GeHgSr2 in No. 221 | LDA (remark: doubtful) | total energy with respect to the Fm-3m-ordered phase: 43.26 meV per atom
In7GaTe3Se5 in P3m1, +1.5% biaxial strain in the (0001) plane | HSE06+D3 | average volume per atom: 32.5 A^3/atom
ordered Ge2.5Si2.5C2 in No. 160, at 2 GPa | GFN1-xTB (tight binding) | near-Fermi-level density of states (DOS, window half-width ≈ 0.4 eV): 0.148 states/eV per atom
NiAs-type magnesium selenide | optB88-vdW | K0: 63 GPa [lab value: MgSe (Fm-3m): bulk modulus 62.8 GPa (powder, energy-dispersive X-ray diffraction under pressure)]
HgPb3Se2Te2 in No. 166 | LDA (remark: doubtful: it includes the strain energy of another functional's geometry) | ΔHf: -0.36 eV/atom
ZnH12TeO9 in R3, at 3 GPa | r²SCAN | me*: 1.55 m₀
C20H12F2N4O4 in No. 9 | r²SCAN+D3(BJ) | ΔHf: -0.25 eV/atom
Ni2Pt2W in No. 12 | MACE-MPA-0 (machine-learned potential) | average volume per atom: 13.8 A^3/atom
AlCuIrNi in No. 47 | MS-B86bl | ΔHf: -0.40 eV/atom
BiLaOPt in No. 129 | MACE-MPA-0 (machine-learned potential) (remark: doubtful: it relaxed to a cell whose proportions differ from the given one's by over 8%; without LO-TO splitting) | maximum zone-center phonon frequency (no LO-TO splitting): 330 cm^-1
rubidium nickel fluoride in No. 221, on the lattice of KNiF3 | LAK | theoretical energy gap: 3.60 eV
AgLa4Se7 in No. 12 | SevenNet-0 (machine-learned potential) | ΔHf: -1.67 eV/atom
Hg3Se2Te in No. 157, on the lattice of Cd3Se2Te | N12 | theoretical energy gap: 0.00 eV
La4P2SbSe in No. 10 | r²SCAN | near-Fermi-level density of states (DOS, window half-width ≈ 0.2 eV): 0.306 states/eV per atom | GH: 41.11 GPa | VRH-averaged elastic modulus E: 103.0 GPa | νH: 0.252 | longitudinal sound velocity vl (polycrystalline): 4.668 km/s | polycrystalline transverse sound velocity: 2.687 km/s
HfZr3Mo2Si4 in Immm | r²SCAN | average volume per atom: 17.0 A^3/atom
Mn2IrRh2PtAl2 in I-4 | PBEsol | ΔHf: -0.62 eV/atom
Ba2NiAg3Si2 in P3m1, at 4 GPa | HSE06 | average volume per atom: 22.6 A^3/atom
AlAs3Ga4Sb2 in No. 44 | PBEsol | GH: 36.24 GPa | VRH-averaged elastic modulus E: 90.87 GPa | νH: 0.254 | empirical Vickers hardness estimate: 5.473 GPa | longitudinal sound velocity vl (polycrystalline): 4.628 km/s
ordered Si1.5Ge0.5C in No. 36, +0.5% uniaxial strain along [100] | SCAN+rVV10 | harmonic average of the effective mass of holes over crystal directions: 0.571 m₀
Na2SrO2 in P-3m1 | MACE-MPA-0 (machine-learned potential) | average volume per atom: 15.7 A^3/atom
AsIn3PSb in No. 6, -1.2% uniaxial strain along [100] | PBEsol | average volume per atom: 29.1 A^3/atom
Fe5MnPd2 in No. 47, -1% biaxial strain in the (001) plane | r²SCAN | unit-cell parameter a: 4.093 angstrom | lattice parameter b: 4.148 angstrom | lattice parameter c: 6.213 angstrom | crystal density: 8.611 g cm⁻³ | nearest-neighbor distance averaged over all atoms: 2.546 angstrom | smallest first-neighbour distance of iron: 2.512 angstrom
CaCdCu4O6 in No. 25 | PBEsol+U | theoretical energy gap: 0.00 eV
VAu3 in Pm-3m, on the lattice of VPt3 | r²SCAN | near-Fermi-level density of states (DOS, window half-width ≈ 0.2 eV): 0.654 states/eV per atom | average Fermi velocity: 3.331 10⁵ m/s | spin polarization near the Fermi level: 32.37 % | maximum spin magnetic moment on a single atom: 2.769 μB